{"compound": "rhombohedral LaKTe2", "space_group": "R-3m", "method": "GGA-PBEsol", "V/N [A^3/atom]": 37.7, "lab value": "volume = 38.36 Å³/atom (diffraction)"}
{"compound": "trigonal Al2InP3", "space_group": "P3m1", "method": "GGA-PBEsol", "V/N [A^3/atom]": 22.0}
{"compound": "rocksalt NbC", "system": "uniaxial [001] strain of -0.75%", "method": "r²SCAN", "V/N [A^3/atom]": 11.2, "lab value": "unstrained NbC (Fm-3m): volume = 11.16 Å³/atom (diffraction)"}
{"compound": "zincblende Si0.5Ge0.5", "space_group": "F-43m", "method": "r²SCAN", "V/N [A^3/atom]": 21.3}
{"compound": "trigonal InCuPd2", "space_group": "P3m1", "method": "optB88-vdW", "V/N [A^3/atom]": 16.4}
{"compound": "cubic LaH2", "system": "external pressure of 2.5 GPa", "method": "PET-OMat-S (machine-learned potential)", "V/N [A^3/atom]": 14.5, "lab value": "LaH2 (Fm-3m) at ambient pressure: volume = 15.17 Å³/atom (diffraction)"}
{"compound": "zircon-type HfSiO4", "system": "external pressure of 3 GPa", "method": "GGA-PBEsol", "V/N [A^3/atom]": 10.6, "lab value": "HfSiO4 (I41/amd) at ambient pressure: volume = 10.73 Å³/atom (diffraction)"}
{"compound": "wurtzite GaN", "space_group": "P63mc", "method": "Stillinger-Weber (force field)", "V/N [A^3/atom]": 11.5, "lab value": "volume = 11.52 Å³/atom (diffraction)"}
{"compound": "cubic ordered Ta0.5Nb0.5", "space_group": "Pm-3m", "method": "GGA-PBE", "V/N [A^3/atom]": 18.2}
{"compound": "rock-salt LiCl", "space_group": "Fm-3m", "method": "PET-OMat-S (machine-learned potential)", "V/N [A^3/atom]": 17.0, "lab value": "volume = 17.00 Å³/atom (diffraction)"}
{"compound": "trigonal ordered In0.5Ga0.5N", "space_group": "P3m1", "method": "MACE-MPA-0 (machine-learned potential)", "V/N [A^3/atom]": 13.8}
{"compound": "CsCl-type CsI", "space_group": "Pm-3m", "method": "PET-OMAD-S (machine-learned potential)", "V/N [A^3/atom]": 45.6, "lab value": "volume = 47.62 Å³/atom (diffraction)"}
{"compound": "tetragonal Al2PtRh", "space_group": "P4/mmm", "method": "MACE-MPA-0 (machine-learned potential)", "V/N [A^3/atom]": 14.1}
{"compound": "bcc V", "method": "GGA-PBEsol", "V/N [A^3/atom]": 13.0, "lab value": "volume = 13.89 Å³/atom (diffraction)"}
{"compound": "sinoite (Si2N2O)", "system": "external pressure of 1.5 GPa", "method": "GGA-PBEsol", "V/N [A^3/atom]": 11.9, "lab value": "Si2N2O (Cmc21) at ambient pressure: volume = 11.76 Å³/atom (diffraction)"}
{"compound": "hexagonal MoGe", "space_group": "P-6m2", "method": "revPBE", "V/N [A^3/atom]": 16.4}
{"compound": "tetragonal HfTiCAs", "space_group": "P4/mmm", "method": "GGA-PBEsol", "V/N [A^3/atom]": 15.0}
{"compound": "MgZn3Se4", "space_group": "I-42m", "method": "GGA-PBE", "V/N [A^3/atom]": 24.7}
{"compound": "rocksalt PbSe", "space_group": "Fm-3m", "system": "external pressure of 8 GPa", "method": "SCAN", "V/N [A^3/atom]": 25.9, "lab value": "PbSe (Fm-3m) at ambient pressure: volume = 28.67 Å³/atom (298 K, diffraction)"}
{"compound": "cubic Na2KSb", "space_group": "Fm-3m", "system": "external pressure of 6 GPa", "method": "rSCAN", "V/N [A^3/atom]": 23.8}
{"compound": "tetragonal B3N2P", "space_group": "I-4m2", "system": "(100) biaxial strain, ε = +1%", "method": "MACE-MPA-0+D3(BJ) (machine-learned potential)", "V/N [A^3/atom]": 7.5}
{"compound": "trigonal ordered Ge0.25Si0.75", "space_group": "P3m1", "method": "SCAN", "V/N [A^3/atom]": 20.7}
{"compound": "zincblende AlAs", "space_group": "F-43m", "method": "PET-MAD-S 1.6+D3(BJ) (machine-learned potential)", "V/N [A^3/atom]": 22.6, "lab value": "volume = 22.67 Å³/atom (diffraction)"}
{"compound": "zincblende BP", "system": "uniaxial [111] strain of -1%", "method": "GFN1-xTB (tight binding)", "V/N [A^3/atom]": 11.9, "lab value": "unstrained BP (F-43m): volume = 11.68 Å³/atom (diffraction)"}
{"compound": "rocksalt LaSb", "space_group": "Fm-3m", "method": "GGA-PBE", "V/N [A^3/atom]": 35.3, "lab value": "volume = 34.17 Å³/atom (diffraction)"}
{"compound": "hexagonal NbRuN2", "space_group": "P-6m2", "method": "AM05", "V/N [A^3/atom]": 10.3}
{"compound": "cubic ordered CaTe0.25S0.75", "space_group": "Pm-3m", "method": "GGA-PBEsol", "V/N [A^3/atom]": 24.8}
{"compound": "PtIn2", "space_group": "Fm-3m", "method": "r²SCAN", "V/N [A^3/atom]": 21.9, "lab value": "volume = 21.37 Å³/atom (diffraction)"}
{"compound": "SrB2", "space_group": "P6/mmm", "method": "RPBE", "V/N [A^3/atom]": 14.4}
{"compound": "PtAuCu6", "space_group": "Fm-3m", "method": "DFT-LDA", "V/N [A^3/atom]": 12.1}
{"compound": "full-Heusler SnFe2Ti", "method": "r²SCAN", "V/N [A^3/atom]": 13.5, "lab value": "volume = 13.96 Å³/atom (diffraction)"}
{"compound": "CsCl-type SiRu", "space_group": "Pm-3m", "method": "DFT-LDA", "V/N [A^3/atom]": 12.2}